Simulation summary

According to SCAN, orthorhombic SbF3 in Ama2, orthorhombic has a volume per atom of 16 Å³ per atom. Experiment gives it a volume of 16.76 Å³/atom (diffraction).
At the RPBE level, B2 PdAl in Pm-3m, cubic shows a volume per atom of 15 Å³ per atom.
According to AM05, Sr2Bi2O5 in Pnma has a volume per atom of 19 Å³ per atom.
At the B3LYP level, monoclinic Ti3O5(OH)2 in C2/m, monoclinic shows an a-axis length of 16.526 Å, a unit cell dimension b of 3.742 Å, a c of 9.527 Å and a unit-cell angle β of 99.79 deg.
According to B3LYP, full-Heusler Ru2VSi has a theoretical min. direct gap of 1.42 eV.
According to LAK, orthorhombic CsPbBr3 in Pnma (remark: it relaxed far from the starting structure) has an a-axis length of 8.625 Å, a unit cell dimension b of 11.884 Å and a c of 8.050 Å. In experiments on it, a = 5.874 Å (perovskite, on the paper's own axes).
At the G₀W₀@r2SCAN, plus r2SCAN's shift by spin-orbit coupling level, orthorhombic Rb2CuVS4 in Fddd, orthorhombic (geometry from r2SCAN plus rVV10 nonlocal correlation) shows a theoretical energy gap of 2.5 eV.
According to LAK, cubic RbCaF3 in Pm-3m, cubic has an a-axis length of 4.442 Å. As measured, RbCaF3 (Pm-3m) has a = 4.452 Å (cubic perovskite, X-ray powder diffraction).
At the r²SCAN level, CsCl-type ZrCo shows an a-axis length of 3.210 Å. Experimentally, it has a = 3.181 Å (diffraction).
According to HSEsol, monoclinic BiVO2(SeO3)2 in P2_1/c, monoclinic has a theoretical energy gap of 3.6 eV.
At the BLYP level, Sr5Nb4O15 in P-3c1 (remark: of the electrons alone, at long wavelengths) shows a n of 2.18 and a birefringence δ of 0.153.
At the SCAN level, monoclinic GaCl3 in C2/m, monoclinic shows a volume per atom of 30 Å³ per atom. When it is measured, the volume is 29.31 Å³/atom (diffraction).
According to G₀W₀@PBE, defect chalcopyrite HgIn2Se4 (geometry from r2SCAN plus rVV10 nonlocal correlation) has a theoretical min. direct gap of 1.41 eV. When HgIn2Se4 (I-4) is measured, the band gap is 1.58 eV (experimental column of Table 2).
According to r2SCAN+rVV10, corrected for spin-orbit coupling, CoTa2O6 in P42/mnm has a ΔH_f of -2.7 eV per atom.
At the revPBE+D3 level, ceria (CeO2) in Fm-3m, cubic shows a TO phonon wavenumber at the Brillouin zone centre of 266 cm^-1. In the lab, it shows a zone-centre TO phonon of 275 cm⁻¹ (F1u mode).
At the optB88-vdW level, monoclinic CrF2 in P2_1/c, monoclinic shows a theoretical min. direct gap of 1.36 eV.
At the PBEsol level, orthorhombic ZnGeN2 in Pna2_1, orthorhombic shows a ΔH_f of -0.3 eV per atom.
According to vdW-DF3-opt2, zinc-blende HgSe has a TO phonon wavenumber at the Brillouin zone centre of 119 cm^-1. Measurements on it find a zone-centre TO phonon of 121 cm⁻¹ (cubic).
According to HSE06, monoclinic Tl2Hg3Se4 in C2/c, monoclinic (geometry from r2SCAN plus rVV10 nonlocal correlation) has a theoretical min. direct gap of 1.91 eV. In the lab, Tl2Hg3Se4 (C2/c) shows an optical gap of 1.57 eV (at an unstated temperature).
According to B3LYP, Reuss's bound, as under hydrostatic pressure, tetragonal CsPb2Br5 has a bulk modulus B of 8 GPa. Experimentally, it has a bulk modulus of 11.5 GPa (tetragonal layered, high-pressure diffraction).
According to r2SCAN+D4, pyrite-type OsSe2 has a volume per atom of 18 Å³ per atom. When it is measured, the volume is 17.52 Å³/atom (diffraction).
At the PET-OMAD, harmonic, on a structure that the potential relaxed and DFT didn't level, gamma-CuBr in F-43m, cubic (remark: without LO-TO splitting) shows a top zone-centre optical mode of 143 cm^-1. Experimentally, it has a highest zone-centre phonon of 138 cm⁻¹ (single crystal, 80 K, Raman).
At the revPBE+D3 level, Li3NiCoMnO6 in C2 shows a theoretical min. direct gap of 0.97 eV.
According to revPBE+D3, rock-salt EuS has a ΔH_f of -2.3 eV per atom. In experiments on EuS (Fm-3m), the formation enthalpy is -106.7 kcal/mol (298 K).